Simulation summary

* cubic Lu3Sb5O12 in I-43m, with the lattice vectors of Eu3Sb5O12: r2SCAN0 theoretical band gap 5.20 eV
* BTeCl, 2D sheet: GLLB-SC theoretical band gap 3.49 eV
* gallium antimonide (GaSb): PBEsol (remark: doubtful: the gap is so narrow that the bands may be crossed or inverted) theoretical band gap 0.02 eV [lab value: band gap = 0.81 eV (zincblende, 4 K)]
* trigonal AlGaN2 in P3m1, P = 2.5 GPa: PBEsol theoretical band gap 2.81 eV
* monoclinic Pb2Sn2SSe3 in Pm, P = 2 GPa: LDA theoretical band gap 0.45 eV
* monoclinic SnGe4Te5 in Cm: TPSS theoretical band gap 0.33 eV
* trigonal MoWN2 in P3m1, -2% biaxial strain parallel to (10-10): r2SCAN theoretical band gap 0.00 eV
* Co4HfNbSi4 in Cmmm, +2.4% biaxial strain in the (010) plane, other dimensions held: PBE theoretical band gap 0.00 eV
* zinc-blende magnesium oxide, with the lattice vectors of ZnO: LDA theoretical band gap 3.79 eV [lab value: unstrained MgO (phase not stated): band gap = 7.8 eV (bulk value, approximate)]
* trigonal MgBaNa2PNO8 in P3: PBE0@PBE theoretical band gap 7.25 eV
* TiWAlC in P-3m1: r2SCAN theoretical band gap 0.00 eV
* cubic PbCoNb in F-43m, +3% biaxial strain parallel to (110): GW (G0W0 from PBE) theoretical band gap 0.77 eV
* orthorhombic SnSi2O6 in C222: GLLB-SC theoretical band gap 6.40 eV
* GaAlAs2 in Pmc21: B3PW91 theoretical band gap 2.17 eV
* trigonal Hf2S3Se in P3m1, +1.5% biaxial strain parallel to (0001): HSE06 theoretical band gap 1.47 eV
* MgF2 in Pa-3: HSEsol theoretical band gap 9.18 eV [lab value: MgF2 (P42/mnm): band gap = 12.0 eV]
* stannite Cu2HgGeS4 in I-42m, +2.25% biaxial strain in the (001) plane, other dimensions held: PBEsol theoretical band gap 0.00 eV [lab value: unstrained Cu2HgGeS4 (high-temperature orthorhombic, Pmn21): band gap = 1.6 eV]
* cubic BiTiSr2O6 in Fm-3m: LDA theoretical band gap 0.00 eV
* hexagonal MoWTe4 in P-6m2, -1.5% biaxial strain in (0001), no Poisson relaxation: GLLB-SC theoretical band gap 0.98 eV
* hexagonal strontium oxide (SrO) in P63/mmc, wurtzite starting geometry: PBE0@PBE theoretical band gap 4.91 eV [lab value: SrO (Fm-3m): band gap = 5.77 eV]
* In3GaAl2N6 in P3m1, +1.6% uniaxial strain along [11-20]: HSE06@PBE theoretical band gap 1.28 eV
* GaAl3N4 in P3m1, +0.8% uniaxial strain along [0001]: PBE0 theoretical band gap 5.52 eV [lab value: Al0.75Ga0.25N (alloy, wurtzite, P63mc): band gap = 5.25 eV (film, 300 K, deep-UV photoluminescence)]
* ZrCl4 in P2/c, +2.4% biaxial strain in the (010) plane: PBE+D3(BJ) theoretical band gap 3.58 eV
* rhombohedral Hg2RbBO3F2 in R32: HSE06@PBE theoretical band gap 2.47 eV
* trigonal Mn6SSe4Te in P3m1: PBEsol theoretical band gap 0.00 eV
* graphite (carbon) in P63/mmc, +1% biaxial strain in (0001), no Poisson relaxation: r2SCAN+rVV10 theoretical band gap 0.00 eV [lab value: unstrained C (graphite, P63/mmc): band gap = 0.0 eV (0 K)]
* trigonal Al2PAs in P3m1: PBE+D3(BJ) theoretical band gap 1.68 eV
* KLaHf2O6 in I-42m, +1.5% uniaxial strain along [001]: PBEsol theoretical band gap 4.05 eV
* trigonal CdMg2PAs in P3m1, +1.2% biaxial strain parallel to (0001): PBE0@PBE theoretical band gap 1.56 eV
* orthorhombic GeSiO4 in Cmmm, [100] axis strained uniaxially by +2%: HSE06@PBE theoretical band gap 4.93 eV
* monoclinic Mo3WO12 in Pm, -2.4% biaxial strain parallel to (001): LDA theoretical band gap 0.88 eV
* monoclinic Si2GeN4 in P21/m, [100] axis strained uniaxially by -1%: HSE06@PBE theoretical band gap 5.37 eV